{"compound": "O6Pb2SnTi", "space_group": "No. 107", "system": "ε_biax = -0.5% in the (001) plane", "method": "DFT-PBEsol", "V/N [Å³/atom]": 13}
{"compound": "HfP2S6", "space_group": "No. 43", "system": "ε_biax = +0.5% in the (001) plane", "method": "PET-MAD-S 1.6 (machine-learned potential)", "V/N [Å³/atom]": 28}
{"compound": "L12 MnNi3", "system": "ε_biax = -0.75% in the (001) plane", "experiment": "unstrained MnNi3 (Pm-3m): volume 11.60 Å³/atom (diffraction)", "method": "SevenNet-l3i5 (machine-learned potential)", "V/N [Å³/atom]": 11}
{"compound": "Cs5LiTe3", "space_group": "P-62m", "system": "at 2 GPa", "method": "PET-OMAD-S (machine-learned potential)", "V/N [Å³/atom]": 41}
{"compound": "cubic HfO3Sn", "method": "MACE-MPA-0 (machine-learned potential)", "V/N [Å³/atom]": 14}
{"compound": "CaO6SrZr2", "space_group": "No. 65", "method": "DFT-PBE", "V/N [Å³/atom]": 14}
{"compound": "C2HfNb", "space_group": "No. 123", "method": "DFT-PBE", "V/N [Å³/atom]": 12}
{"compound": "ordered Hg0.5Zn0.5Se", "space_group": "No. 156", "system": "at 4.5 gigapascals", "method": "DFT-PBEsol", "V/N [Å³/atom]": 24}